{"compound": "cubic SrRuO3", "space_group": "Pm-3m", "measured": "SrRuO3 (perovskite): saturation moment per atom = 0.32 μB (approximate, ground state)", "method": "PBE", "magnetic moment [Bohr magnetons per atom]": 0.4}
{"compound": "monoclinic TaVO5 (tantalum vanadium oxide)", "space_group": "Pm, No. 6", "system": "P = 20 GPa", "measured": "TaVO5 (Pnma) at ambient pressure: volume = 16.19 Å³/atom (diffraction)", "method": "PBE", "volume [Å3/atom]": 11}